Relaxed structures from a DFT study of cubic ZnS (F-43m) with In on 1.56% of the Zn sites (4.0×10²⁰ cm⁻³); periodic array of neutral dopants, at the undoped r2SCAN lattice

They can include metastable forms, forms that only their symmetry keeps from distorting, and reference structures, such as a clean host or a free molecule. Many lattices were held, and may come from another functional.

A doped cell (1 In, 64 S and 63 Zn atoms, net moment 0.9 μB), relaxed in r2SCAN on the undoped crystal's lattice:
128
Lattice="0 10.7802 10.7802 10.7802 0 10.7802 10.7802 10.7802 0" pbc="T T T"
In 0 0 0
S 4.069 4.069 1.356
S 6.712 6.712 1.356
S 1.499 1.499 1.499
S 9.281 9.281 1.499
Zn 5.395 2.698 2.698
Zn 2.698 5.395 2.698
Zn 8.083 5.385 2.698
Zn 5.385 8.083 2.698
S 6.737 4.044 4.044
S 4.044 6.737 4.044
S 12.131 9.429 4.046
S 9.429 12.131 4.046
S 4.069 1.356 4.069
S 1.356 4.069 4.069
S 9.424 6.712 4.069
S 6.712 9.424 4.069
Zn 2.698 2.698 5.395
Zn 8.083 2.698 5.385
Zn 5.39 5.39 5.39
Zn 2.698 8.083 5.385
Zn 8.083 8.083 5.395
Zn 13.478 8.082 5.395
Zn 10.78 10.78 5.391
Zn 8.082 13.478 5.395
S 6.712 1.356 6.712
S 4.044 4.044 6.737
S 9.424 4.069 6.712
S 1.356 6.712 6.712
S 6.737 6.737 6.737
S 12.129 6.74 6.74
S 4.069 9.424 6.712
S 9.433 9.433 6.737
S 14.821 9.431 6.74
S 6.74 12.129 6.74
S 12.128 12.128 6.737
S 9.431 14.821 6.74
Zn 5.385 2.698 8.083
Zn 2.698 5.385 8.083
Zn 8.083 5.395 8.083
Zn 13.478 5.395 8.082
Zn 5.395 8.083 8.083
Zn 10.78 8.086 8.086
Zn 16.165 8.082 8.082
Zn 8.086 10.78 8.086
Zn 13.475 10.781 8.086
Zn 5.395 13.478 8.082
Zn 10.781 13.475 8.086
Zn 8.082 16.165 8.082
S 9.281 1.499 9.281
S 1.499 9.281 9.281
S 12.131 4.046 9.429
S 6.712 4.069 9.424
S 4.069 6.712 9.424
S 9.433 6.737 9.433
S 14.821 6.74 9.431
S 6.737 9.433 9.433
S 12.127 9.433 9.433
S 17.515 9.429 9.429
S 4.046 12.131 9.429
S 9.433 12.127 9.433
S 14.823 12.128 9.433
S 6.74 14.821 9.431
S 12.128 14.823 9.433
S 9.429 17.515 9.429
Zn 10.78 5.391 10.78
Zn 8.086 8.086 10.78
Zn 13.475 8.086 10.781
Zn 5.391 10.78 10.78
Zn 10.78 10.78 10.78
Zn 16.169 10.78 10.78
Zn 8.086 13.475 10.781
Zn 13.475 13.475 10.78
Zn 18.816 13.524 10.788
Zn 10.78 16.169 10.78
Zn 16.17 16.17 10.791
Zn 13.524 18.816 10.788
S 9.429 4.046 12.131
S 6.74 6.74 12.129
S 12.128 6.737 12.128
S 4.046 9.429 12.131
S 9.433 9.433 12.127
S 14.823 9.433 12.128
S 6.737 12.128 12.128
S 12.127 12.127 12.127
S 17.515 12.131 12.131
S 9.433 14.823 12.128
S 14.821 14.821 12.129
S 12.131 17.515 12.131
Zn 8.082 5.395 13.478
Zn 5.395 8.082 13.478
Zn 10.781 8.086 13.475
Zn 8.086 10.781 13.475
Zn 13.475 10.78 13.475
Zn 18.816 10.788 13.524
Zn 10.78 13.475 13.475
Zn 16.165 13.478 13.478
Zn 21.552 13.524 13.524
Zn 13.478 16.165 13.478
Zn 10.788 18.816 13.524
Zn 13.524 21.552 13.524
S 9.431 6.74 14.821
S 6.74 9.431 14.821
S 12.128 9.433 14.823
S 9.433 12.128 14.823
S 14.821 12.129 14.821
S 12.129 14.821 14.821
S 17.517 14.823 14.823
S 14.823 17.517 14.823
Zn 8.082 8.082 16.165
Zn 10.78 10.78 16.169
Zn 16.17 10.791 16.17
Zn 13.478 13.478 16.165
Zn 10.791 16.17 16.17
Zn 16.17 16.17 16.17
Zn 21.549 16.17 16.17
Zn 16.17 21.549 16.17
S 9.429 9.429 17.515
S 12.131 12.131 17.515
S 14.823 14.823 17.517
S 17.517 17.517 17.517
Zn 13.524 10.788 18.816
Zn 10.788 13.524 18.816
Zn 21.552 18.816 18.816
Zn 18.816 21.552 18.816
Zn 16.17 16.17 21.549
Zn 13.524 13.524 21.552
Zn 18.816 18.816 21.552
